Simulation summary

compound & symmetry & case & theory & result & experimental value \\
\hline
MgYAg & P31m & - & LDA & electronic density of states near the Fermi level (within about 0.4 eV) 0.869 states/eV per atom & - \\
TiTaSi4 & Amm2 & neutral Si vacancy (site 1 of 4), 30-atom cell & PBEsol & average outward breathing displacement of the defect's nearest neighbours -0.060 Å; greatest distance moved by any host atom 0.273 Å & - \\
FeCoNi & P3m1 & - & PBE & net magnetic moment μ 1.6 Bohr magnetons per atom & Fe0.333Co0.333Ni0.333 (alloy, Fm-3m): saturation moment per atom = 1.702 μB (5 K, SQUID magnetometry) \\
(110) zinc-blende GaSb surface & F$\bar{4}$3m & 17.3 Å film & PET-OMat-S (machine-learned potential) & E$_{surf}$ 0.4 J/m2 & - \\
theta-Al$_{2}$Cu & - & - & PET-OMAD-S (machine-learned potential) & atomic volume 14 Å3/atom & volume = 14.96 Å³/atom (diffraction) \\
AlRu & P4/mmm & Ga atom occupying an Al lattice site, under -2.4% of biaxial strain in the (001) plane, 1 in 16 & PBEsol & substitution energy E$_{sub}$ 0.6 eV & - \\
ordered W$_{0.5}$Mo$_{0.5}$Ge$_{0.5}$Si$_{1.5}$ & Amm2 & - & PBEsol & unit-cell parameter a 4.556 Å; b 4.562 Å; unit-cell parameter c 7.911 Å & - \\
chalcopyrite AgAlS$_{2}$ & - & Cd atom occupying an Al lattice site, 1 in 8 & PBE & total magnetization of the cell 0.913 μB; largest on-site spin moment 0.050 μB & - \\
ordered Mg$_{0.25}$Zn$_{0.25}$Cd$_{0.5}$O & Amm2 & - & SevenNet-l3i5 (machine-learned potential) & Voigt–Reuss–Hill shear modulus 28.60 GPa; Young's modulus (Voigt–Reuss–Hill average) 78.77 GPa; max. Γ phonon freq. (computed cell) 490.8 cm-1; enthalpy of mixing ΔH$_{mix}$ from the Amm2 end members MgZn$_{3}$O$_{4}$ and MgCd$_{3}$O$_{4}$ 3.616 meV atom⁻¹; Poisson's ratio (Hill) 0.377; polycrystalline longitudinal elastic wave velocity v$_{l}$ 5.184 km s⁻¹ & - \\
ordered Si$_{0.5}$Ge$_{0.375}$Sn$_{0.125}$ & P3m1 & neutral Si-site vacancy (next to 3 Ge and 1 Si), 32-atom cell & PBEsol & electronic density of states near the Fermi level (within about 0.4 eV) 0.169 states/eV per atom & - \\
Al$_{2}$LiRh & Fm$\bar{3}$m & - & PBEsol & electronic density of states near the Fermi level (within about 0.4 eV) 0.372 states/eV per atom & - \\
(100) ordered In$_{0.5}$Ga$_{0.5}$Se$_{0.5}$Te$_{0.5}$ surface & C2 & 4.2 Å film & LDA & valence band maximum below the vacuum level 5.4 eV & - \\